Calculated properties

| formula | space group | system | functional | remark | V/N [Å^3/atom] | observed |
|---|---|---|---|---|---|---|
| ScSn3As4 | Pm-3m | - | LDA | - | 22.5 | - |
| Ge5Si | P3m1 | (11-20) biaxial strain, ε = +0.75% | PBEsol | - | 22.5 | - |
| stannite SnZnCu2Se4 | - | - | r2SCAN | - | 23.1 | volume 22.93 Å³/atom (diffraction) |
| GeSi2N4 | Pm | uniaxial strain ∥ [001]: -0.8% | PBEsol | - | 11.0 | - |
| SnSi5Ge5C | Pm | uniaxial strain ∥ [100]: -1% | PBEsol | - | 20.1 | - |
| ZrAl4C4 | P-3m1 | at p = 12 GPa | PBE | - | 11.2 | - |
| ordered GaP0.2As0.8 | I-4 | (001) biaxial strain, ε = +0.75% | PET-OMat-S (machine-learned potential) | - | 23.4 | - |
| wurtzite GaAs | P63mc | - | GFN1-xTB (tight binding) | - | 24.1 | GaAs (F-43m): volume 22.59 Å³/atom (diffraction) |
| Bi2Ag3SbS6 | P-3m1 | at p = 1.5 GPa | PBE | - | 21.7 | - |
| LiO | P4_2/mmc | - | AM05 | - | 10.7 | LiO (P63/mmc): volume 8.47 Å³/atom (diffraction) |
| Zr3O | P6_322 | - | SevenNet-l3i5 (machine-learned potential) | - | 18.2 | Zr3O (R-3c): volume 17.83 Å³/atom (diffraction) |
| Ga2Al3Sb5 | I-4m2 | at 6 GPa | TPSS | - | 27.0 | - |
| Fe3Co4Ni | Amm2 | - | SevenNet-l3i5 (machine-learned potential) | - | 11.2 | - |
| Ti2Hf2C3N | R3m | uniaxial strain ∥ [1-100]: +1.6% | PET-OMAD-S (machine-learned potential) | - | 11.0 | - |
| NaTi2O3 | P-3m1 | - | PBE | - | 10.5 | - |
| hexagonal diamond Si | P63/mmc | +1% uniaxial strain along [1-100] | LDA | - | 19.7 | unstrained Si (Fd-3m): volume 20.02 Å³/atom (diffraction) |
| ordered Si0.5Sn0.5 | R3m | (0001) biaxial strain, ε = -1% | PBE | - | 27.8 | - |
| rocksalt PbSe | - | - | WC | - | 28.3 | volume 28.45 Å³/atom (120 K, diffraction) |
| ordered GeSe0.5Te0.5 | P4/mmm | at p = 2 GPa | r2SCAN | - | 23.7 | - |
| CrSe | P6_3/mmc | - | PBEsol | not the ground state | 16.9 | volume 17.69 Å³/atom (diffraction) |
| Ti3SrBa2O9 | P4mm | - | MACE-MPA-0 (machine-learned potential) | - | 13.0 | - |
| 6H-ZnS | - | initial space group P63mc, form 1 | PET-OMat-S+D3(BJ) (machine-learned potential) | - | 19.5 | ZnS (16-layer polytype, P63mc): volume 19.78 Å³/atom (diffraction) |
| LiTlBr2 | P4/mmm | - | PBE | - | 27.7 | - |
| NiMg2 | I4/mcm | - | MACE-MPA-0 (machine-learned potential) | - | 17.4 | NiMg2 (P6222): volume 17.25 Å³/atom (diffraction) |